Calculated properties

crystal; space group; system; measured; theory; theoretical smallest direct gap [eV]
Br2 Cu1 Li1; Pmn2_1; -; -; HSEsol; 3.061
ordered Ga0.5Al0.5N; P3m1; +3% (0001) biaxial strain; -; B3LYP; 4.192
ordered AlP0.5As0.5; R3m; +1.5% (11-20) biaxial strain; -; HSE06@PBE; 2.829
berlinite (AlPO4); -; -4.5% strain applied along the [11-20] axis; -; HSE06@PBE; 7.780
Mo1 S3 Se1 W1; P3m1; (0001) plane strained biaxially by +1.6%, remaining dimensions unchanged; -; PBE+D3(BJ); 0.943
As3 Ca1 Li3 Mn1; R-3; -; -; DFT (PBEsol); 0.438
In4Se3S; P3m1; -0.5% uniaxial strain along [1-100]; -; HSE06@PBE; 1.059
hexagonal BN; -; -0.5% (0001) biaxial strain; BN (hexagonal layered, P63/mmc): smallest direct gap = 6.36 eV (film, 300 K, photocurrent excitation spectroscopy); HSE06@PBE; 4.854
ordered CdS0.5Se0.5; P3m1; (11-20) plane strained biaxially by +3%, remaining dimensions unchanged; -; DFT (PBE); 0.434
As1 Li3; P6_3/mmc; -; -; MS2; 2.356
Al5 N6 Sc1; R3; -; -; r2SCAN meta-GGA; 4.629
rock-salt CaSe; Fm-3m; -; smallest direct gap = 4.9 eV (NaCl type, single crystal, 2 K, direct gap at X point); r2SCAN meta-GGA; 3.462
ordered MoS0.25Se1.75; Pm; -1.2% strain applied along the [100] axis; -; HSE06@PBE; 1.453
Ag2 Li7 N3; R-3m; +1.8% [1-100]/[0001] shear strain; -; PBE0@PBE; 2.895
HfZr3O8; P-4m2; -; -; DFT-LDA; 4.011
B1 Br3 Ca3 N2; R32; +2% (0001) biaxial strain; -; DFT (PBEsol); 3.256
Cd1 Te3 Zn2; C222_1; +1.5% (100) biaxial strain; -; revPBE+D3; 1.100
Pd1 S2; -; sheet; -; HSE06@PBE; 2.596
TiHf2SiO8; Pm; -; -; PBE0; 4.342
GeSiN2O; Cm; +2.4% uniaxial strain along [001], other dimensions held; -; RPBE; 3.499
Ga1 S1 Se1 Tl1; -; sheet; -; HSE06 hybrid DFT; 1.157
Al2 Ba2 Hg1 O6; R-3m; -; -; HSE06@PBE; 2.531
ordered In0.5Al0.5P; P-4m2; +2.4% strain applied along the [001] axis; In0.5Al0.5P (alloy, F-43m): smallest direct gap = 2.69 eV (film, 5 K); DFT (PBEsol); 1.572
F4 Sc1 Tl1; P4/mmm; +1% strain applied along the [001] axis; -; PBE0; 6.672